Simulation summary

Al2CS (space group I-42d); strained cells' stresses (r²SCAN+rVV10); longitudinal elastic constant c$_l$ (input to AMSET): 222 GPa
orthorhombic SrIn$_2$S$_4$ (space group No. 70); r²SCANh; calculated smallest direct band-gap energy E$_g$,dir: 3.32 eV; calculated E$_g$ (with SOC): 3.29 eV; crystal density: 4.03 g/cc; ΔE vs. competing phases: -46 meV/atom
orthorhombic La$_3$AlO$_6$ (space group No. 36); HSE06 hybrid DFT; calculated bandgap: 5.82 eV
Hf2Se3 (space group Cc); r2SCAN meta-GGA; E$_{form}$: -1.45 eV atom⁻¹
tetragonal Hg$_2$SeS (space group No. 115), (001) face; DFT-LDA; surface energy: 0.29 J m⁻²
ZnHfN2 (space group Pna21), temperature: 300, grain: 20; Boltzmann equation in r²SCAN; BTE-calculated mean phonon thermal conductivity κ$_{ph}$ at 300 K using the r²SCAN functional: 16.15 W/mK; κ$_{lat}$ along the lowest-conductivity axis (T = 300 K, BTE, r²SCAN): 14.81 W/mK; κ$_L$,max/κ$_L$,min at 300 K (r2SCAN, BTE): 1.17; ⟨Γ/ω⟩ (phonon BTE, r2SCAN, 300 K): 0.82 %; fraction of the phonon thermal conductivity carried by interband tunneling at 300 K (r2SCAN BTE): 1.21 %; mean phonon thermal conductivity κ$_{ph}$ at 300 K and 20 nm grain size calculated with the r2SCAN functional: 4.73 W/mK
CaGa9ZrO15(BO3) (space group P63/m); r2SCAN meta-GGA; phonon thermal conductivity κ$_{ph}$ in the direction where it is highest, from the Boltzmann equation with r2SCAN at 300 K: 3.69 W/mK
orthorhombic Lu$_2$ZrO$_5$ (space group No. 63); r2SCAN meta-GGA; average volume per atom: 15.1 A^3/atom
orthorhombic BeAl$_2$O$_4$ (space group No. 62); r²SCANh; calculated bandgap: 8.37 eV; vs experimental value: band gap 9.0 eV (single crystal, 300 K, estimate from VUV reflection and luminescence excitation spectra)
La3Ga5SnO14 (space group P321), (10-10) surface; r2SCAN meta-GGA; surface energy: 1.32 J m⁻²
SiTeS (space group P21/c); DFT (PBEsol); E$_{form}$: -0.31 eV atom⁻¹
rhombohedral LiYS$_2$ (space group No. 166); r2SCAN meta-GGA; crystal density: 3.25 g/cc; ΔE vs. competing phases: -46 meV/atom; energy of cohesion: 5.02 eV atom⁻¹
monoclinic Sr$_2$GaIrO$_6$ (space group No. 12); r²SCAN, with independent particles; film k at 365 nm: 0.44; index of refraction of the film at 365 nm: 1.95
orthorhombic MgGa$_2$SiN$_4$ (space group No. 31); HSE06 hybrid DFT; calculated bandgap: 4.45 eV
Pt2Te3 (space group R-3m); r2SCAN meta-GGA; square root of the Fermi-surface average of v_F²: 6.95 10⁵ m/s; plasma frequency along the a axis: 4.17 eV; plasma frequency ω$_p$ along b: 4.17 eV; plasma frequency along the c axis: 2.45 eV; average in-plane plasma frequency (r2SCAN): 4.17 eV
rhombohedral Mn$_2$FeCr$_3$O$_8$ (space group No. 166); r²SCAN+U; average volume per atom: 10.8 A^3/atom
tetragonal V$_8$Sn (space group No. 139), (100) face; r²SCAN+rVV10; surface energy: 2.65 J m⁻²
trigonal TiO$_2$ (space group No. 164); r2SCAN meta-GGA; calculated bandgap: 2.97 eV; vs experimental value: TiO2 (phase not stated): band gap 3.03 eV (300 K)
Sr2EuSbO6 (space group P21/c); r2SCAN meta-GGA; Λ$_{50}$ at 300 K (phonon BTE, r2SCAN): 30.9 nm; 4-phonon to total scattering rate ratio for heat-carrying modes (phonon BTE, r2SCAN, 300 K): 9.1 %
olivine-type Mg$_2$GeSe$_4$; Boltzmann equation in r²SCAN; fraction of the phonon thermal conductivity carried by interband tunneling at 300 K (r2SCAN BTE): 8.75 %; κ$_L$,max/κ$_L$,min at 300 K (r2SCAN, BTE): 1.97; κ$_{lat}$ along the lowest-conductivity axis (T = 300 K, BTE, r²SCAN): 1.90 W/mK; ⟨Γ/ω⟩ (phonon BTE, r2SCAN, 300 K): 2.42 %; BTE-calculated mean phonon thermal conductivity κ$_{ph}$ at 300 K using the r²SCAN functional: 2.75 W/mK
orthorhombic NiMnO$_2$(OH) (space group No. 36); r2SCAN meta-GGA; net magnetization: 0.00 μB per atom
orthorhombic Nb$_5$B$_6$ (space group No. 65); phonons alone in r²SCAN, at 300 K; electron mean free path λ at 300 K (r2SCAN, with any SOC correction): 10.9 nm; phonon-limited electrical resistivity at 300 K: 12.39 micro-ohm cm
Y4Si3 (space group I-43d); r2SCAN meta-GGA; modulus of elasticity in shear: 47 GPa; Young's modulus E: 117 GPa
Co13Ir2 (space group P-1), (1-21) surface; r2SCAN meta-GGA; work function Φ: 5.13 eV
orthorhombic Ca$_2$ZnP$_2$ (space group No. 36); r²SCAN+rVV10; net magnetization: 0.00 μB per atom
monoclinic Y$_6$C$_2$N (space group No. 12); r²SCAN+rVV10; maximum magnetic moment on an individual atom: 0.04 Bohr magnetons; magnetisation μ$_{0M}$: 0.06 T; spin polarization ratio at the Fermi energy (absolute value): 5 %
monoclinic Mg$_2$CdS$_3$ (space group No. 9), (13$\bar{3}$) face; r²SCAN+rVV10; surface energy: 0.71 J m⁻²
YCoGe2 (space group Cmcm); r2SCAN meta-GGA; electrical resistivity of a square nanowire 8 nm wide at 300 K (r2SCAN, with any SOC correction): 22.2 micro-ohm cm; r2SCAN Drude scattering time τ of electrons at 300 K, including any SOC correction: 10.8 fs; phonon contribution to the resistivity at 77 K from Ziman's formula with the r2SCAN functional and any spin-orbit coupling (SOC) correction: 3.48 micro-ohm cm; unscreened plasma frequency (r2SCAN, spin-orbit corrected where applicable): 4.65 eV; phonon-limited TCR at 300 K (r2SCAN, including any SOC correction): 0.359 % per K; maximum-to-minimum directional resistivity ratio from r2SCAN with any spin-orbit coupling correction: 4.29
tetragonal Li$_2$Au$_6$Ga (space group No. 136); Meep, on r²SCAN; wire-grid PER at 365 nm: 18.3 dB; wire-grid polarizer transmittance at 365 nm: 62 %
VNi2P3 (space group Pnma); r2SCAN meta-GGA; hyperbolic window width ΔE: 0.00 eV; C* (CIE L*C*h): 1; lightness L*: 77; a* (redness/greenness): 0.00; color coordinate b*: 0.9; minimum ħω_p over polarizations: 1.37 eV
orthorhombic PdGe$_2$ (space group No. 58), (010) face; r²SCAN+rVV10; work function Φ: 4.58 eV
β1-Cu$_3$Al (space group No. 225); isotropic Eliashberg theory in r²SCAN; superconducting transition temperature from isotropic Eliashberg theory: 0.0 K